DFT results

hybrid DFT (HSE06) run on SrCdO2 (#152), on the lattice of SrZnO2 finished: calculated band gap = 3.14 eV
rVV10 run on WHf3Te8 (#187) finished: calculated band gap = 0.00 eV
HSE12s run on MoGeO2 (#12) finished: calculated band gap = 0.00 eV
hybrid DFT (HSE06) run on Au2SiSb (R3m) finished: calculated band gap = 0.00 eV
HISS+SOC run on Ga4P3N (R3m) finished: calculated band gap = 0.50 eV
PBEsol+DMFT run on LiRhF4 (#65) finished: calculated band gap = 2.65 eV
MS-PBEl run on ordered Ti0.5Hf0.5Cr2 (#216) finished: calculated band gap = 0.00 eV
RS-DDH run on Be2SnGeAs4 (I-4) finished: calculated band gap = 1.17 eV
GW (G0W0 from HSE06) run on vacancy-ordered double perovskite Rb2SnCl6 (#225), +1% uniaxial strain along [001] finished: calculated band gap = 5.64 eV [measured: unstrained Rb2SnCl6 (Fm-3m): optical gap = 4.42 eV (powder, diffuse reflectance)]
HISS run on OsTlOCl4 (C2/m), +3% biaxial strain in the (100) plane finished: calculated band gap = 0.00 eV
BEEF-vdW run on BaZnO2 (P3121) finished: calculated band gap = 2.42 eV
hybrid DFT (HSE06) run on Cd3Hg2Zn2S7 (#160) finished: calculated band gap = 1.43 eV
DD-RSH-CAM+SOC run on SrNbNO2 (Ima2) finished: calculated band gap = 3.33 eV [measured: SrNbNO2 (alloy, I4/mcm): band gap = 1.9 eV (optical absorption edge)]
PBEsol0 run on ordered PbSnSe0.5Te1.5 (#160), +0.5% biaxial strain in the (0001) plane (remark: doubtful: the cells may differ in a second way, such as a distortion that only some of them made, so their differences needn't come from the stated change) finished: calculated band gap = 0.96 eV
r²SCAN+SOC run on ordered ScAl0.5In0.5 (#225), on the lattice of Sc2ZnIn finished: calculated band gap = 0.00 eV
DD-r²SCANH run on MgBi2Te4 (#166), +1.2% shear strain between [0001] and [1-100] finished: calculated band gap = 1.24 eV
GW (G0W0 from r²SCAN) run on In2GaF5 (I4mm), +2% uniaxial strain along [110] finished: calculated band gap = 4.86 eV
hybrid DFT (HSE06) run on Rb2Na2MgZn3P4 (Fmm2) finished: calculated band gap = 1.34 eV
OFR2 run on TiNbRu2 (#63) finished: calculated band gap = 0.00 eV
WC run on LaBi2O4Br (P4/mmm) finished: calculated band gap = 1.13 eV
hybrid DFT (HSE06) run on SrSiP2 (#122) finished: calculated band gap = 1.96 eV
hybrid DFT (HSE06) run on GaAl2P2Sb (#119), +3% biaxial strain in the (001) plane finished: calculated band gap = 1.62 eV
PBEsol+DMFT run on Mg2NiAg (#225) finished: calculated band gap = 0.00 eV
hybrid DFT (HSE06) run on MgAg2GeS4 (P-42m) finished: calculated band gap = 1.70 eV
DFT (LDA) run on ordered Mg0.2Cd0.8Te0.4S0.6 (#8) finished: calculated band gap = 0.52 eV
HSE06+D3 run on Au2N2C2SO (#6), +3% biaxial strain in the (001) plane, other dimensions held finished: calculated band gap = 3.08 eV
HSE06+D3(BJ) run on LuSbI6 (#5), +1% biaxial strain in the (001) plane finished: calculated band gap = 2.97 eV
DFT (LDA) run on ZrV3P2 (#107) finished: calculated band gap = 0.00 eV
HSE12s run on LaPtGa3 (#107) finished: calculated band gap = 0.00 eV
DFT (LDA) run on rhombohedral Bi2Te3 (#166), at 3 GPa (remark: doubtful: the gap is so narrow that the bands may be crossed or inverted) finished: calculated band gap = 0.13 eV [measured: Bi2Te3 (R-3m) at ambient pressure: band gap = 0.15 eV (300 K)]
B3PW91 run on AlN (#136), -1% biaxial strain in the (110) plane finished: calculated band gap = 5.70 eV [measured: unstrained AlN (wurtzite, P63mc): band gap = 6.1 eV (0 K)]
CAM-B3LYP run on w-BAs, -4.5% uniaxial strain along [0001], other dimensions held finished: calculated band gap = 4.38 eV [measured: unstrained BAs (zincblende, F-43m): band gap = 1.83 eV (single crystal, UV-Vis transmission)]